{"formula": "monoclinic In2Ge2O7", "case": "C_O (site 2 of 3), doped with 14.3% carbon", "xc": "HSE06", "theoretical widest gap in the density of states around EF [eV]": 2.223, "theoretical occupied-unoccupied gap [eV]": 2.223, "lab value": "undoped In2Ge2O7 (C2/m): band gap 4.43 eV"}
{"formula": "CdGeN2", "sg": "I-42d", "case": "Ga_Cd, site fraction 1/10", "xc": "LAK", "theoretical widest gap in the density of states around EF [eV]": 1.467, "theoretical occupied-unoccupied gap [eV]": 0.000}
{"formula": "zircon-type ScVO4", "case": "Nb_V, site fraction 1/6", "xc": "optB88-vdW", "theoretical widest gap in the density of states around EF [eV]": 2.711, "theoretical occupied-unoccupied gap [eV]": 2.711, "lab value": "undoped ScVO4 (I41/amd): optical gap 3.49 eV (77 K, lowest band of the luminescence excitation spectrum)"}
{"formula": "Mg2Hg3Zn2SbTe6", "sg": "P1", "case": "far pair", "xc": "r²SCAN+D4", "remark": "doubtful: the cells may differ in a second way, such as a distortion that only some of them made, so their differences needn't come from the stated change", "theoretical widest gap in the density of states around EF [eV]": 0.749}
{"formula": "Zn5S4Te", "sg": "I-4", "case": "neutral V_Zn (next to 3 S and 1 Te), 30-atom supercell", "xc": "GAM", "theoretical widest gap in the density of states around EF [eV]": 2.305, "theoretical occupied-unoccupied gap [eV]": 0.000}
{"formula": "Al2PAs", "sg": "C222", "xc": "HSE06", "theoretical widest gap in the density of states around EF [eV]": 2.123, "theoretical occupied-unoccupied gap [eV]": 2.123}
{"formula": "chalcopyrite AgAlSe2", "sg": "I-42d", "case": "In_Al, site fraction 1/10", "xc": "DD-r²SCANH", "theoretical widest gap in the density of states around EF [eV]": 2.627, "theoretical occupied-unoccupied gap [eV]": 2.627, "lab value": "undoped AgAlSe2 (chalcopyrite, I-42d): band gap 2.55 eV"}
{"formula": "bromellite (BeO)", "case": "In_Be, site fraction 1/18", "xc": "revTPSS", "remark": "doubtful: the moment doesn't fit the electron count, so bands are partly filled on this k-mesh", "theoretical widest gap in the density of states around EF [eV]": 4.199, "theoretical occupied-unoccupied gap [eV]": 0.000, "lab value": "undoped BeO (P63mc): band gap 10.6 eV"}
{"formula": "FeSi-type RuGe", "case": "Cl_Ge, doped with 6.25% chlorine", "xc": "HSE06", "remark": "doubtful: a hybrid seldom loses a moment, so this one has probably kept a false state from its start", "theoretical widest gap in the density of states around EF [eV]": 0.372, "theoretical occupied-unoccupied gap [eV]": 0.000, "total spin moment per cell [μB]": 0.000, "maximum site-projected spin moment [μB]": 0.000, "lab value": "undoped RuGe (B20 cubic, P213): band gap 0.15 eV (ceramic, electrical resistivity)"}
{"formula": "CaBi2SnO6", "sg": "R3", "case": "N_O (4-fold site), site fraction 1/18", "xc": "PBEsol", "theoretical widest gap in the density of states around EF [eV]": 2.151, "theoretical occupied-unoccupied gap [eV]": 0.348}
{"formula": "CdSnO2", "sg": "Pmm2", "case": "neutral Cd_Sn (site 1 of 2), 24-atom supercell", "xc": "HSE06+D3(BJ)", "theoretical widest gap in the density of states around EF [eV]": 0.769}
{"formula": "chalcopyrite AgAlTe2", "case": "Ti_Al, doped with 10% titanium", "xc": "DD-r²SCANH", "theoretical widest gap in the density of states around EF [eV]": 2.010, "theoretical occupied-unoccupied gap [eV]": 2.010, "total spin moment per cell [μB]": 1, "maximum site-projected spin moment [μB]": 0.952, "lab value": "undoped AgAlTe2 (chalcopyrite, I-42d): band gap 2.27 eV (300 K)"}
{"formula": "KNbO3", "sg": "Amm2", "xc": "GAM", "theoretical widest gap in the density of states around EF [eV]": 2.968, "theoretical occupied-unoccupied gap [eV]": 2.968}
{"formula": "CsLiCdO2", "sg": "C2/m", "case": "neutral V_Cd, 30-atom supercell", "xc": "r²SCAN", "theoretical widest gap in the density of states around EF [eV]": 1.998, "theoretical occupied-unoccupied gap [eV]": 0.000}
{"formula": "monoclinic Rb2KYF6", "case": "neutral V_Y, 40-atom supercell", "xc": "B3LYP", "theoretical widest gap in the density of states around EF [eV]": 4.131, "theoretical occupied-unoccupied gap [eV]": 1.003, "total spin moment per cell [μB]": 3, "maximum site-projected spin moment [μB]": 0.494}
{"formula": "SnGeSi2O8", "sg": "Pm", "case": "N_O (site 2 of 8), doped with 6.25% nitrogen", "xc": "HSE06@PBE", "theoretical widest gap in the density of states around EF [eV]": 2.752, "theoretical occupied-unoccupied gap [eV]": 2.752, "total spin moment per cell [μB]": 1, "maximum site-projected spin moment [μB]": 0.293}
{"formula": "delafossite CuInO2", "sg": "R-3m", "case": "Zr_In, site fraction 1/7", "xc": "MGGAC", "theoretical widest gap in the density of states around EF [eV]": 0.776, "theoretical occupied-unoccupied gap [eV]": 0.000}
{"formula": "Cd5ZnS5Te", "sg": "P3m1", "case": "neutral Zn_i, 36-atom supercell", "xc": "B3PW91", "theoretical widest gap in the density of states around EF [eV]": 1.094, "theoretical occupied-unoccupied gap [eV]": 1.094}
{"formula": "MgIn2Se4", "sg": "P-42m", "case": "neutral V_In, 28-atom supercell", "xc": "r²SCANh", "theoretical widest gap in the density of states around EF [eV]": 1.194, "theoretical occupied-unoccupied gap [eV]": 0.000, "total spin moment per cell [μB]": 1, "maximum site-projected spin moment [μB]": 0.155}
{"formula": "chalcopyrite AgAlS2", "sg": "I-42d", "xc": "HSEsol", "theoretical widest gap in the density of states around EF [eV]": 3.039, "theoretical occupied-unoccupied gap [eV]": 3.039, "lab value": "band gap 3.13 eV (chalcopyrite)"}
{"formula": "CaGa4O7", "sg": "C2/c", "xc": "LAK", "theoretical widest gap in the density of states around EF [eV]": 3.360, "theoretical occupied-unoccupied gap [eV]": 3.360}
{"formula": "CsScTl2Cl6", "sg": "R3", "case": "Rb_Cs, site fraction 1/4", "xc": "HISS", "theoretical widest gap in the density of states around EF [eV]": 5.244, "theoretical occupied-unoccupied gap [eV]": 5.244}
{"formula": "Li4CuCl5", "sg": "R3m", "xc": "HSEsol", "theoretical widest gap in the density of states around EF [eV]": 3.575, "theoretical occupied-unoccupied gap [eV]": 3.575}
{"formula": "RbCu2VS4", "sg": "Ama2", "case": "Cl_S (next to 2 Cu and 1 V), site fraction 1/16", "xc": "DD-PBE0", "theoretical widest gap in the density of states around EF [eV]": 2.269, "theoretical occupied-unoccupied gap [eV]": 2.269, "total spin moment per cell [μB]": 1, "maximum site-projected spin moment [μB]": 1.011, "lab value": "undoped RbCu2VS4 (Ama2): band gap 1.45 eV (optical measurement)"}